Task: estimate the HSE06 result for Hf$_{2}$SiO (space group P6$_{3}$/mmc) (+1% equibiaxial strain in (0001)).
Answer: calculated E$_{gap}$ 0.0 eV

Experiment gives unstrained Ba2LaBiO6 (C2/m) a band gap of 1.6 eV (optical absorption).
Task: estimate the HSE06 result for Ba$_{2}$LaBiO$_{6}$ (space group C2/m) (uniaxial strain ε = -1.5% along [010]).
Answer: calculated E$_{gap}$ 3.7 eV

Task: estimate the r2SCAN0 result for RbClF$_{6}$ (space group R$\bar{3}$m).
Answer: calculated E$_{gap}$ 5.4 eV

Q: What does HISS give for TiPd2Zn (space group P4/mmm)?
A: The calculated E$_{gap}$ is 0.0 eV.